sodium bismuth sulfide (NaBiS₂) in Fdd2 by PET-OMAD-S (machine-learned potential) → atomic volume 23.2 Å^3/atom
YSc2N3 in P-3m1, +1.6% uniaxial strain along [1-100], other dimensions held by PET-OMAD-S+D3(BJ) (machine-learned potential) → strain energy per atom 3.630 meV/atom, uniaxial stress (tension positive) 6.021 GPa
indium vanadium telluride (InVTe₄) in P2₁/m, spin-polarized, FM by LDA (VWN) → theoretical E_gap 0.00 eV
Pb2HfTiO6 in P4/mmm by PBE0 → theoretical smallest direct gap 3.559 eV
ZrSiC2 in P63mc by PBE → formation energy from the elements -0.04 eV atom⁻¹
intermetallic Cu₃Fe in Fm3̄m, in the Ni₃Fe lattice by PBE → density of electronic states g(E) within roughly 0.2 eV on either side of the Fermi level 0.532 states/eV per atom, average band velocity magnitude at E_F 4.509 10⁵ m/s, spin polarization P close to the Fermi level -43.38 %, highest spin magnetic moment among all atomic sites 2.653 Bohr magnetons
Be₂SnSiN₄ in Ama2 by SevenNet-0+D3(BJ) (machine-learned potential) → atomic volume 9.6 Å^3/atom
Ho2VPO8 in I-4m2 by PBE+U → lattice parameter a 7.075 angstrom, c 6.184 angstrom
GeSb₂STe₃, sheet by LAK (remark: doubtful) → E_vac − E_CBM 4.51 eV
PdCoOTe in R3m by PBE → density of electronic states g(E) within roughly 0.2 eV on either side of the Fermi level 0.617 states/eV per atom, average band velocity magnitude at E_F 3.376 10⁵ m/s, spin polarization P close to the Fermi level -29.56 %, highest spin magnetic moment among all atomic sites 1.924 Bohr magnetons
Ga₂AsBi in P4̄m2, biaxially strained by -2.25% in the (110) plane, cell otherwise fixed by PBE → strain energy per atom 9.605 meV/atom, half-trace of the in-plane stress tensor (compression negative) -2.461 GPa
O3-NaScO2 in R-3m, -1.5% biaxial strain in the (0001) plane by PBEsol (remark: without LO-TO splitting) → highest-frequency Γ mode without LO–TO splitting 542 cm^-1
La2O3 in P-3m1, +2.4% biaxial strain in the (10-10) plane by HSE06@PBE → theoretical smallest direct gap 5.786 eV; vs experimental value: La2O3 (C-form, Ia-3): optical gap = 5.6 eV (film, onset of strong absorption, UV absorption edge)
CuBiAsCl in R3m, pressurized to 3 GPa by PBE+D3(BJ) → volume change -6.953 %
PbCdSSe in P3m1, +1% uniaxial strain along [11-20], other dimensions held by PBE → hole effective mass (harmonic mean over directions) 0.502 m₀, strain energy per atom 0.509 meV/atom, uniaxial stress (tension positive) 0.775 GPa
rubidium iron oxide (Rb₆Fe₂O₅) in Cm by r²SCAN → net magnetic moment μ 0.00 μ_B/atom
C in Fmmm, +2% strain along the [100] axis, no transverse cell relaxation by GFN1-xTB (tight binding) → strain energy per atom 11.95 meV/atom, uniaxial stress (tension positive) 21.93 GPa
PdPtSi in P-62m by r²SCAN → density of electronic states g(E) within roughly 0.2 eV on either side of the Fermi level 0.175 states/eV per atom
CdHgSeTe in P3m1, -1% axial strain in the [0001] direction by PBEsol (remark: without LO-TO splitting) → highest-frequency Γ mode without LO–TO splitting 163 cm^-1
hafnium vanadium selenide (Hf₂VSe₆), sheet by PW91 → net magnetic moment μ 0.13 μ_B/atom
HfSi₂C₃ in Cmc2₁ by PET-OMAD-S (machine-learned potential) (remark: without LO-TO splitting) → highest-frequency Γ mode without LO–TO splitting 826 cm^-1
Li₈FeO₅F in P6₃ by PBE+U → atomic volume 9.8 Å^3/atom
ZrWSe5 in I4mm by PBEsol → density of electronic states g(E) within roughly 0.2 eV on either side of the Fermi level 0.562 states/eV per atom
cobalt chromium oxide (CoCrO₄) in Cmcm, +2.4% isotropic strain within the (010) plane by MACE-MPA-0 (machine-learned potential) → atomic volume 13.1 Å^3/atom; vs experimental value: unstrained CoCrO4 (Cmcm): volume = 11.92 Å³/atom (diffraction)